r²SCAN run on rutile MgF2 finished: principal EFG component V_zz at the Mg site = 0.70 ×10²¹ V/m², electric field gradient asymmetry η at the magnesium nucleus = 0.24, Mg NQCC (absolute value) = 3.37 MHz, highest NQR transition frequency for Mg = 0.999 MHz, principal EFG component V_zz at the F site = -4.72 ×10²¹ V/m², electric field gradient asymmetry η at the fluorine nucleus = 0.31; vs lab value: field gradient asymmetry 0.32 (for Mg, at the Mg site, by nuclear magnetic resonance, on a powder), quadrupole coupling 3.51 MHz (for Mg, for ²⁵Mg, by nuclear magnetic resonance, on a powder)